First-principles data

## hexagonal boron nitride, -1% uniaxial strain parallel to [11-20]
LDA results
calculated minimum vertical band gap: 3.412 eV
experiment: BN (hexagonal layered, P63/mmc): smallest direct gap = 6.36 eV (film, 300 K, photocurrent excitation spectroscopy)

## Ba2SrTi3O9 in No. 99
PET-MAD-S 1.6 (machine-learned potential) results
atomic volume: 12.6 Å^3/atom

## MgSnO2 in No. 99
PBE+D3(BJ) results
atomic volume: 17.1 Å^3/atom

## SrAl2SnO6 in No. 121, under 2 GPa
PBEsol results
hole conductivity effective mass (directional harmonic mean): 1.156 m0